ZrTi2PdNi3P4 in Pm by PBEsol -> atomic volume 13.9 Å³/atom
V3WFe2 intermetallic in P4/mmm by PBEsol -> mean density of states in a window of roughly ±0.2 eV centred on EF 1.048 states/eV per atom, degree of spin polarisation around EF 33.01 %, largest atomic spin magnetic moment 0.945 μ_B
La2Au6Si in P-3m1 by PBEsol -> mean density of states in a window of roughly ±0.2 eV centred on EF 0.518 states/eV per atom, Hill-averaged shear modulus GH 20.56 GPa, E_VRH 58.13 GPa, elastic stiffness constant C11 130.6 GPa, elastic stiffness constant C12 89.72 GPa, elastic stiffness constant C13 109.1 GPa
InSb2Se in P-1 by r2SCAN -> directionally averaged hole effective mass (harmonic mean) 0.273 m₀
BaS (barium sulfide) in P63/mmc by PBEsol -> calculated Eg^dir 2.058 eV; vs observed: BaS (NaCl structure, Fm-3m): smallest direct gap = 3.94 eV (2 K, at X)
WGe2 (tungsten germanide) in Fddd by PBEsol -> calculated Eg 0.00 eV
Ti3Co3Al2 intermetallic in R32 by MACE-MPA-0 (machine-learned potential) -> formation energy -0.40 eV/atom
Ta3NbRu3Co intermetallic in Amm2 by r2SCAN -> lattice parameter along the a axis 3.074 Å, b-axis length 8.777 Å, c-axis length 9.137 Å, density 13.45 g/cm3, average nearest-neighbor distance ⟨dNN⟩ 2.610 Å, minimum first-shell distance around Ta 2.495 Å
SrAgSn in P-62m by r2SCAN+SOC -> mean density of states in a window of roughly ±0.2 eV centred on EF 0.395 states/eV per atom
LuCu6Se8 in Fm-3m by SCAN -> calculated Eg 0.00 eV
HfAuCuIn intermetallic in F-43m by PBEsol -> formation energy -0.31 eV/atom
CuAg3Zn2Si2S8 in P1, -2% [010] uniaxial strain by r2SCAN -> calculated Eg^dir 1.706 eV
ZrW2MoSe3S5 in Pm, -0.5% uniaxial strain along [100] by r2SCAN+D3(BJ) -> mean density of states in a window of roughly ±0.4 eV centred on EF 0.252 states/eV per atom, strain energy 0.313 meV/atom, applied uniaxial stress (σ > 0 for tension) -0.900 GPa
CaRuC (calcium ruthenium carbide) in P4/nmm, under 6 GPa by HSE06 -> mean density of states in a window of roughly ±0.2 eV centred on EF 0.253 states/eV per atom
TiCoGe (titanium cobalt germanide) in P-62m, under 10 GPa by MS2 -> mean density of states in a window of roughly ±0.2 eV centred on EF 0.553 states/eV per atom, degree of spin polarisation around EF 8.50 %, largest atomic spin magnetic moment 0.732 μ_B
Cr3B4 in Immm by r2SCAN-L -> mean density of states in a window of roughly ±0.2 eV centred on EF 0.654 states/eV per atom
KH2PO3S in Cm by HSE06@PBE -> calculated Eg 6.00 eV
Sc2TaMn in Imm2 by PET-OMat-S (machine-learned potential) -> formation energy 0.03 eV/atom
Sc2TaC2 (scandium tantalum carbide) in C2/c, (001) plane strained biaxially by -2% by r2SCAN -> mean density of states in a window of roughly ±0.2 eV centred on EF 0.335 states/eV per atom, strain energy 12.79 meV/atom, half-trace of the in-plane stress tensor (compression negative) -7.306 GPa
Ga2In4P5As in P3m1 by evGW@r2SCAN -> calculated Eg^dir 1.063 eV
TiZrCN in P4/mmm by r2SCAN -> formation energy -1.51 eV/atom
ordered CsHgBrI1.5Cl0.5 in Pm, +0.8% [001] uniaxial strain by evGW0@r2SCAN -> calculated Eg^dir 4.331 eV
ZrSnSSe3 in Cm by r2SCAN+D3(BJ)-ATM -> atomic volume 25.7 Å³/atom
Sc2Co3Si in P63/mmc by r2SCAN (remark: doubtful: two programs disagree under PBEsol) -> c-axis length 7.418 Å; vs observed: a = 4.945, c = 7.91 Å (diffraction)